Simulation summary

According to DFT-r2SCAN, Ta substituting for Sc in ScZrCoZn (space group F-43m) (1 in 8) has a lattice constant a of 6.505 Å and a change in volume per atom of 2.179 %. According to DFT-r2SCAN, UCuO4 (space group P21/c) has a lattice constant a of 5.440 Å, a lattice constant b of 4.982 Å, a lattice constant c of 6.228 Å, a density of 7.767 g/cm³, a mean distance to the nearest neighbour of 1.921 Å and a β of the conventional cell of 112.2 °. At the DFT-r2SCAN level, Bi substituting for Pb (site 1 of 2) in Pb3O4 (space group Pbam) (1 in 12) shows a lattice constant a of 6.959 Å, a lattice constant b of 9.984 Å, a lattice constant c of 3.468 Å, a mean distance from the doped site to its 6 nearest neighbours of 2.262 Å and a change in volume per atom of 0.990 %. According to DFT-HSE06, Cd replacing Si in β-Sr<sub>2</sub>SiO<sub>4</sub> (1/4 substitution) has a lattice constant a of 5.763 Å, a lattice constant b of 7.276 Å, a lattice constant c of 11.12 Å, a mean distance from the doped site to its 4 nearest neighbours of 2.117 Å and a change in volume per atom of 6.804 %. At the DFT-r2SCAN level, Si replacing Ga (site 7 of 7) in orthorhombic As3 Ga7 P3 Sb1 (space group Imm2, orthorhombic) (1/14 substitution) shows a lattice constant a of 4.022 Å, a lattice constant b of 3.999 Å, a lattice constant c of 39.02 Å, a mean distance from the doped site to its 4 nearest neighbours of 2.343 Å and a change in volume per atom of -0.068 %. At the DFT-r2SCAN level, Br replacing B in FeB-type TiB (1/16 substitution) shows a lattice constant a of 6.157 Å, a lattice constant b of 3.087 Å, a lattice constant c of 4.596 Å, a mean distance from the doped site to its 2 nearest neighbours of 2.308 Å and a change in volume per atom of 3.058 %. According to DFT-r2SCAN, Hf replacing Ti in monoclinic O8 Si2 Ti1 Zr1 (space group Cm, monoclinic) (1/4 substitution) has a lattice constant a of 12.03 Å, a lattice constant b of 3.655 Å, a lattice constant c of 6.902 Å, a mean distance from the doped site to its 5 nearest neighbours of 2.053 Å and a change in volume per atom of 1.326 %. According to DFT-HSE06, TeO3 (space group R-3c) has a lattice constant a of 4.959 Å, a lattice constant c of 13.01 Å, a density of 6.317 g/cm³, a mean distance to the nearest neighbour of 1.905 Å and a shortest distance between two atoms of 1.905 Å. As measured, it has a = 4.901, c = 13.03 Å (powder X-ray diffraction) and a density of 5.07 g/cm³. According to DFT-r2SCAN, Fe substituting for Pt (site 1 of 3) in Pt5Ag3 (space group Cm) (1 in 20) has a lattice constant a of 5.671 Å, a lattice constant b of 16.05 Å, a lattice constant c of 2.780 Å, a mean distance from the doped site to its 12 nearest neighbours of 2.800 Å and a change in volume per atom of -0.372 %. At the DFT-PBEsol level, Sc replacing Ta in monoclinic Ta1 Te4 (space group C2/c, monoclinic) (1/6 substitution) shows a lattice constant a of 9.195 Å, a lattice constant b of 9.220 Å, a lattice constant c of 6.837 Å, a mean distance from the doped site to its 8 nearest neighbours of 2.932 Å and a change in volume per atom of 0.793 %. At the r2SCAN+D3(BJ) level, Cl replacing S in monoclinic Ge1 S1 Se3 Sn1 (space group P2<sub>1</sub>/m, monoclinic) (1/4 substitution) shows a lattice constant a of 6.208 Å, a lattice constant b of 3.689 Å, a lattice constant c of 12.73 Å, a mean distance from the doped site to its 3 nearest neighbours of 2.795 Å and a change in volume per atom of 1.686 %. According to DFT-HSE06, PbTa2V2O11 (space group R-3m) has a lattice constant a of 5.551 Å, a lattice constant c of 27.17 Å, a density of 5.818 g/cm³, a mean distance to the nearest neighbour of 1.814 Å and a mean distance from Ta to its 6 nearest neighbours of 1.975 Å.